Computed values

We ran r²SCAN on ScInO3 (R-3) and found that its calculated band gap is 3.64 eV. We ran LDA on cubic TiSrO3 ((001) biaxial strain, ε = -0.75%) and found that its mean electron mass is 0.51 electron masses. In experiments on TiSrO3 (Pm-3m), the electron mass is 1.8 mₑ (roughly, a density-of-states mass, at light doping, below 9 K, from the electronic specific heat, on Nb-doped single crystals). When TaAlO4 (Pbcn) ((001) biaxial strain, ε = -1%) is calculated with HSE06, the calculated smallest direct gap is 4.963 eV. When B1 SiC is calculated with PBEsol, the bulk modulus is 258 GPa. Experiment gives SiC (cubic, F-43m) a bulk modulus of 210 GPa (293 K, polycrystal average from single-crystal data). When HfCuSrO4 (I4mm) (pressure: 2.5 GPa) is calculated with PBEsol, the volume is 11.9 Å³ per atom. When Ga2AlSbAs2 (Cm) is calculated with PET-OMat-S (machine-learned potential), the elastic Debye temperature is 305.2 K. We ran PBE on VY2As2O2 (P-6m2) (pressure: 2.5 GPa) and found that its density is 5.598 g/cm³, its mean distance to the nearest neighbour is 2.188 Å and its mean distance from the As site to its first shell of neighbours is 2.706 Å. When BiFe2Sr5O10 (I4/mmm) is calculated with PBE+U, the volume is 14.7 Å³ per atom. We ran PBE+D3(BJ) on ordered WS1.5Se0.5 (P3m1) ((0001) biaxial strain, ε = -1%) and found that its lowest optical phonon at the zone centre (negative if imaginary) is 29.22 cm⁻¹, its mean electronic relative permittivity is 12.03 and its long-wavelength refractive index (mean over directions) is 3.469. We ran revPBE+D3(BJ) on CdCl2 (R-3m) ((0001) biaxial strain, ε = +2%) and found that its calculated smallest direct gap is 3.415 eV. In the lab, unstrained CdCl2 (R-3m) shows a band gap of 6.4 eV (single crystal, near-normal-incidence reflectance). We ran PBE+D3(BJ) on SnGeS2Te2 (Pm) (at 4.5 GPa) and found that its lattice constant a is 5.714 Å, its lattice constant b is 3.751 Å, its lattice constant c is 6.251 Å, its density is 6.368 g/cm³, its mean distance to the nearest neighbour is 2.620 Å and its shortest distance from S to its first shell of neighbours is 2.379 Å. We ran PBEsol on CdHg2ZnS4 (Amm2) (+4.5% biaxial strain in the (100) plane) and found that its energy relative to the unstrained cell is 28.73 meV/atom and its mean in-plane stress, positive in tension is 4.329 GPa. When W3N8 (Cmmm) (-0.5% biaxial strain in the (100) plane) is calculated with SevenNet-0 (machine-learned potential) (remark: doubtful: it relaxed to a cell whose proportions differ from the given one's by over 8%), the energy relative to the unstrained cell is 0.907 meV/atom and the mean in-plane stress, positive in tension is -2.329 GPa. We ran PET-MAD-S 1.6 (machine-learned potential) on GeBi2Te4 (I-4m2) (remark: without LO-TO splitting) and found that its top optical phonon is 111 cm⁻¹. As measured, GeBi2Te4 (R-3m) has a highest zone-centre phonon of 152 cm⁻¹ (single crystal, 300 K, Raman scattering). We ran r²SCAN on filled skutterudite Fe4LaP12 (remark: doubtful) and found that its density of states within about 0.4 eV of the Fermi level is 0.296 states/eV per atom. We ran PBEsol0 on CdPbS2 (P3m1) (in the PbCdSe2 lattice) and found that its calculated band gap is 2.60 eV. We ran PET-OMat-S (machine-learned potential) on Ti2NBr (P-6m2) ((0001) biaxial strain, ε = +1%) and found that its lowest optical phonon at the zone centre (negative if imaginary) is 168.5 cm⁻¹. When Sr2BaGe3O9 (P4/mmm) is calculated with MACE-MPA-0 (machine-learned potential), the elastic constant C44 is 142.9 GPa, the Poisson's ratio (Hill average) is 0.216, the longitudinal speed of sound in a polycrystal is 7.008 km/s, the transverse speed of sound in a polycrystal is 4.219 km/s and the elastic Debye temperature is 609.7 K. We ran PBEsol on CoIr3 (Cmmm) ((001) biaxial strain, ε = +2.25%) and found that its density of states within about 0.4 eV of the Fermi level is 1.248 states/eV per atom, its largest spin moment on one atom is 1.495 μB, its energy relative to the unstrained cell is 27.99 meV/atom and its mean in-plane stress, positive in tension is 14.35 GPa. We ran PBE on Ti2PbSrO6 (P4mm) and found that its elastic constant C13 is 68.51 GPa, its elastic constant C33 is 43.02 GPa, its elastic constant C44 is 49.13 GPa, its Poisson's ratio (Hill average) is 0.254, its longitudinal speed of sound in a polycrystal is 4.556 km/s and its transverse speed of sound in a polycrystal is 2.617 km/s. When Re2BiCsO8 (P-3m1) ((0001) biaxial strain, ε = +3%) is calculated with r²SCAN, the strain normal to the (0001) plane is -3.333 %. We ran PBEsol on VTiNb2Se8 (C2/m) ((001) biaxial strain, ε = +0.75%) and found that its longest distance from Se to its first shell of neighbours is 2.576 Å and its strain normal to the (001) plane is -0.372 %. We ran PBE on ordered In0.5Ga1.5O3 (Cm) (+1.5% biaxial strain in (001), no Poisson relaxation) and found that its energy relative to the unstrained cell is 4.954 meV/atom and its mean in-plane stress, positive in tension is 4.681 GPa. When ordered NiP0.5As0.5 (Amm2) (uniaxial strain ε = +3% along [010]) is calculated with PET-OMat-S (machine-learned potential), the volume is 13.6 Å³ per atom.